electron-attachment-induced fragmentation of vapor-phase SnCl3(OSiH3) into SnCl2(OSiH3)⁻ and neutral Cl
functional: ωB97M-V//ωB97X-D3(BJ)
remark: not checked against measurements
thermodynamic threshold (T = 0 K): -0.48 eV

single Au adatom at a square-microfacet (A-type) step on the Cu(111) surface
functional: PBEsol
remark: the same calculation in r2SCAN+rVV10 missed its lab check on metal adatoms
ΔE_ads at the bottom of the step, from the free atom (negative for exothermic adsorption): -3.990 eV

ionizing collision of an electron with a free AsI3 molecule producing AsI2 + I⁺ + 2e
functional: B2GP-PLYP-D3(BJ)//ωB97X-D3(BJ)
remark: not checked against measurements
thermodynamic threshold (T = 0 K): 12.16 eV

*MoO(NH2)Cl2 + *H → *MoO(NH2)Cl + *HCl over Mo/N-terminated β-phase Mo2N(001)
functional: r2SCAN+rVV10//rev-vdW-DF2
remark: this method puts whole depositions too far uphill
ΔE_rxn (species adsorbed separately): 2.31 eV

the reaction cyclo[C(CH2CH3)CH2CH2CH2CH2]* → cyclo[C(CH2CH3)CH2CH2CH2CH]* + H* on Al/Ni-terminated NiAl(110)
functional: optB88-vdW//rev-vdW-DF2
remark: not checked against measurements
ΔE_rxn (species adsorbed separately): -0.34 eV

adsorbate-free CoSi2(111) cut to expose an intact Si-Co-Si sandwich layer, surface Co atom (bonded to 7 Si, and to W of the adsorbate; 0.6 Å below the adsorbate-free surface's top heavy atom) beside reacted W(CO)6 (split into C5O5W (on Co and Si) and CO (on Co)), θ = 0.91 nm⁻²
functional: r2SCAN+rVV10
remark: other products may be lower
shortest Co–Si bond: 2.21 angstrom
longest Co–Si bond length: 2.34 angstrom
surface–adsorbate Co–W bond length: 2.95 angstrom

rock-salt TiN in Fm-3m
functional: PBEsol
a-axis lattice constant: 4.2041 angstrom
experiment: a = 4.235 Å (powder X-ray diffraction)

Ge1 Ir1 Lu1 in Pnma, structure optimized with r2SCAN, axes chosen so that c > a > b
functional: PBEsol + Boltzmann transport with a constant relaxation time
remark: the same calculation in r2SCAN missed its lab check on Hall coefficients for a constant mean free path; the mean Hall coefficient's sign depends on the scattering that is assumed
ordinary Hall effect (OHE) coefficient in a weak a-axis magnetic field at 295 K (negative for electrons): 7.66 ×10⁻¹⁰ m³/C
weak-field ordinary Hall coefficient at 295 K with the magnetic field along the b axis: 3.31 ×10⁻¹⁰ m³/C
low-field ordinary Hall coefficient RH at 295 K for B ∥ c: -4.03 ×10⁻¹⁰ m³/C
ordinary RH at 295 K (low-field limit, directional average, negative if electron-like): 2.31 ×10⁻¹⁰ m³/C

H/Si(001)-(2×1) (fully covered apart from the reacting sites), band of the rock of GeH3 bonded to Si (mixed with the rock of GeH3 bonded to Ge; motion of the slab's own bonds; 2 modes per cell) at the reacting site after the step Ge2H6(g) → GeH3* + GeH3* (at neighbouring atoms of two dimers in one row (bare Si and bare Ge)), cell area 2.4 nm²
functional: r2SCAN+rVV10
remark: the product may have lower forms
relative contribution of the named vibration to the band: 62 %

hydroxylated β-Ga2O3(010) with 5.8 terminal and 5.8 bridging OH/nm², reaction O-H* + TiCl4 → O-TiCl3* + HCl (first ligand exchange), 1.37 nm² surface cell
functional: r2SCAN+rVV10
remark: this method missed its lab check on barriers; other bonds change too
energy barrier measured from an intermediate: 0.67 eV
apparent barrier referenced to separated reactants: -1.36 eV
reverse activation energy from an intermediate: 0.74 eV
overall barrier height, largest energy difference between any state and a later, higher one, counting desorption: 1.16 eV

amorphous InGaZnO4 of low density (4.75 g/cm³), O atom (bonded to 1 In and 2 Ga; 3.05 Å from the defect) at interstitial H (charge -1; as a hydroxyl; nearest metals Zn at 2.5 Å, In at 2.8 Å, Ga at 2.9 Å, In at 2.9 Å and Ga at 3.5 Å)
functional: HSE06 on r2SCAN geometries
remark: such values missed their lab check; a learned potential made the glass; it may ionize in a larger cell; metals trap two of the electrons, and in HSE06 such forms are almost never as stable as charge +1; includes a lasting rearrangement of the glass
¹⁷O quadrupolar coupling constant C_Q: 5.77 MHz

porous organosilicate glass (SiCOH) with two methyl groups to three Si (modelled as Si27C18O45H54), reaction Si-O + H2 → Si-H + H-O of one molecule with one Si-O bond, at one 1.61 Å bond picked as typical, with the attacked Si bonded to 4 O, and the leaving O to 2 Si at an angle of 143° to the bond, at the transition state
functional: r2SCAN+rVV10
remark: the glass is a bond-switching model
Bader charge on Si at the site of attack: 3.22 e
partial charge (Bader) on the leaving O: -1.56 e
Bader charge q of the attacking H from the incoming molecule: -0.62 e
q_Bader(transferred H): 0.59 e

reaction (Cp)* → cyclo[CCHCHCHCH]* + H* on Rh(111) precovered with 9.9 O per nm², surface cell area 1.01 nm²
functional: rev-vdW-DF2
remark: the layer rearranges into a higher form than its reference, and a lower one may exist; the search may have missed a lower arrangement of the layer
transition-state C–H bond length for the bond being broken: 1.81 angstrom
absolute value of the transition-state imaginary frequency, frozen slab: 554 cm⁻¹
net Bader charge of the adsorbate at the transition state: 0.03 e
zero-point vibrational energy correction to the forward reaction barrier: -0.19 eV

Mo(110) with one threefold-site O atom per two top-layer Mo atoms (2×1 periodicity), C atom (in C8H24N4Ta; bonded to 3 H and N; one of 8 alike) of reacted Ta(NMe2)5 (split into C8H24N4Ta (on Mo and O) and C2H6N (on Mo)), θ = 0.89 nm⁻²
functional: r2SCAN ΔSCF on r2SCAN+rVV10 geometries
remark: its lab check passed, but had no case like this; other products may be lower
C 1s XPS peak position on a Fermi-referenced binding-energy scale calibrated with one measured line: 285.46 eV

wurtzite Al0.67Sc0.33N(0001) film sandwiched between Ti-terminated TiN(111) electrodes under short-circuit conditions, tFE = 8 cation layers, ordered alloy (minority-cation zigzag chains), B1-TiN strained to match the FE, single domain, abrupt electrode/FE interfaces
functional: r2SCAN+rVV10
remark: this method missed its lab check; the electrode is strained by up to 5.6%; includes any change in the interface's bonding
electron barrier with polarization pointing away from the electrode minus that with it pointing toward the electrode: -1.04 eV
electron barrier change ΔΦn upon switching, scaled to the thick-film limit (polarization away from the electrode minus toward it): -0.96 eV
effective interfacial screening length: -0.040 angstrom

SiMe2Cl2 adsorbed on hydroxylated monoclinic HfO2(-111), with 2.3 terminal OH and 2.3 bridging OH per nm², coverage 0.76 per nm², reacted: split into SiC2H6Cl (on Hf and O) and Cl (on Hf), 1 Si-Cl bond opened
functional: rev-vdW-DF2//r2SCAN+rVV10
remark: not checked against measurements; other products may be lower
E_ads for reactive adsorption from the gas phase (negative if exothermic): -1.87 eV

rutile SnO2 in P42/mnm, substitutional rhodium impurity at the tin site, growth conditions chosen to minimise the dopant's formation energy, chemical potentials of -0.32 eV (Rh) and -3.05 eV (Sn) referenced to the elements
functional: r2SCAN with HSE06 band edges
remark: not checked against measurements
formation energy (charge +1, Fermi level at VBM): -0.75 eV
formation energy (charge 0, Fermi level at VBM): 0.68 eV
formation energy (charge -1, Fermi level at VBM): 3.23 eV
formation energy (EF = Eg/2): 0.68 eV

gaseous AuF2⁺, triplet, cation of: gold difluoride
functional: r2SCAN-D4//ωB97X-D3(BJ)
remark: the singlet is spin-contaminated, so the true gap is probably about twice this
electronic energy difference (singlet minus triplet): 0.06 eV

O2 Si1 in P3121, alpha-quartz form, pure shear stress on (10-11) along [-12-10], cell otherwise relaxed
functional: r2SCAN
remark: the indices depend on the axes' setting, which may be turned 180° about c from the usual one
frequency of the softest zone-centre optical mode under 33.2% shear strain (negative values denote imaginary modes): 3.60 THz

the gas-phase abstraction IrH(CO)4 + OH → Ir(CO)4 + H2O
functional: transition-state theory with Eckart tunneling on ωB97M-V//ωB97X-D3(BJ)
remark: not checked against measurements; overstated, as the saddle lies below the reactants; strong spin-orbit coupling is left out
log10 of the high-pressure-limit rate constant (cm³ molecule⁻¹ s⁻¹) at 100 °C: -11.2
log10 of the high-pressure-limit rate constant (cm³ molecule⁻¹ s⁻¹) at 200 °C: -11.4
log10 of the high-pressure-limit rate constant (cm³ molecule⁻¹ s⁻¹) at 300 °C: -11.4
log10 of the high-pressure-limit rate constant (cm³ molecule⁻¹ s⁻¹) at 400 °C: -11.4

bare W(110), inhibitor layer of CF3C2H4SH (bound by CF3C2H4SH → C3H4SF3* + ½ H2), 1.48 nm² cell
functional: r2SCAN+rVV10
remark: this method missed its lab check on layers' densities and losses; its electronic state is in doubt
saturation uptake per unit area, until sites run out or further molecules gain over 2.0 eV less than the first: 6.1 molecules per nm²

4H-SiC in P63mc, vacancy of C next to a vacancy of Si, 4H polytype, charge +1, spin 3/2, on the hexagonal site of C and the hexagonal site of Si, about C3v symmetry, nucleus: Si with 3 C at 1.86 to 1.87 Å, 3.27 Å from the atom with the most spin, mean of 3 alike
functional: HSE06
remark: a state with opposed spins is lower; not HSE06's ground state; the isotropic part lacks core polarization
²⁹Si a_iso: -1.15 MHz
silicon-29 dipolar hyperfine coupling constant (A∥ − A_iso)/2: -0.37 MHz

gaseous BPhCl2
functional: PBE0-D3(BJ)
permanent dipole moment: 2.47 D
HOMO level: -7.73 eV
calculated HOMO-LUMO energy gap: 5.60 eV
ZPE: 257.7 kJ mol⁻¹
standard molar entropy at 298 K: 369 J/(mol K)
strongest IR band position (harmonic): 1271 cm⁻¹

F on O's site in amorphous In-Ga-Zn oxide (In:Ga:Zn = 3:2:1), at an O site originally bonded to Ga at 1.88 Å, Ga at 1.89 Å, In at 2.25 Å, In at 2.29 Å
functional: HSE06 (relaxed in HSE06)
remark: a learned potential made the glass; not checked against measurements; one site in one model; includes a lasting rearrangement of the glass
transition level (+/-) below Ec: -0.58 eV